Simulation summary

B3 aluminum arsenide, (110) face, t_film = 4.0 Å by HSE06@PBE -> electron affinity 3.4 eV [measured: AlAs (zincblende, F-43m): electron affinity 3.5 eV (298 K)]
HfTaNbTe₆ (space group Cm) by rev-vdW-DF2 -> enthalpy of formation -0.5 eV atom⁻¹
Mg3AuN (space group Pm-3m), Cl substituting for N, 1 in 8 by HSE (remark: doubtful) -> ΔE_sub 1.8 eV
Nb₁₀Si₆C (space group P3̄1m), neutral Si vacancy, pure-element reservoirs, 34-atom supercell by r²SCAN -> energy of formation 3.5 eV
Ti₃WRu₄ (space group R3̄m), (112̄0) face, t_film = 10.8 Å by r²SCAN -> surface energy 2.4 J/m²
BaSrIn, (110) thin film, ≈14 Å thick, Ba → La substitution at the outermost Ba sites by WC -> density of states within about 0.2 eV of the Fermi energy 1.088 states/eV per atom
Cs₂SnHg₂Te₄ (space group C2/m), (100) face, t_film = 8.1 Å by vdW-DF3-opt2 -> computed Eg (direct) 1.256 eV
TaNbVN₃ (space group P3m1) by r²SCAN -> density of states within about 0.4 eV of the Fermi energy 0.138 states/eV per atom
La₅Si₃O (space group P6₃/mcm), substitutional S impurity at the O site, sublattice concentration 1/4 by r²SCAN -> density of states within about 0.4 eV of the Fermi energy 0.558 states/eV per atom
W₂Ru₅Ir (space group I4/mmm), substitutional Pt impurity at the Ir site, sublattice concentration 1/4 by r²SCAN -> length of lattice vector a 5.438 Å, c 7.660 Å, doped-site bond distance d_avg, averaged over the 12 nearest neighbours 2.728 Å, per-atom volume change ΔV/V0 0.162 %
MnTiF6 (space group Fm-3m), neutral He interstitial, 32-atom cell by PBEsol+DMFT -> largest screened d-shell local moment in the paramagnetic phase 4.898 Bohr magnetons, largest instantaneous d-shell magnetic moment 4.908 Bohr magnetons
Eu₂H₃Cl (space group P3̄m1) by HSE -> computed max. energy gap near EF 1.435 eV, computed HOMO-LUMO gap 1.435 eV, highest spin magnetic moment among all atomic sites 6.811 Bohr magnetons
Hf₄Ta₃MoGe₄ (space group Pm) by BEEF-vdW -> atomic volume 18 Å³ per atom
K₃Sb₂ (space group C2/c) by PET-OMAD-S (machine-learned potential) -> atomic volume 38 Å³ per atom
wolframite-type GaTaO4 (space group P2/c), Ir substituting for Ga, 25% Ir by r²SCAN -> computed max. energy gap near EF 1.899 eV, computed HOMO-LUMO gap 1.899 eV [measured: undoped GaTaO4 (P2/c): band gap 4.61 eV (powder, diffuse reflectance)]
TiVC (space group I4̄m2), neutral C vacancy (next to 4 Ti and 2 V), pure-element reservoirs, 30-atom supercell by MACE-MPA-0 (machine-learned potential) -> energy of formation 2.3 eV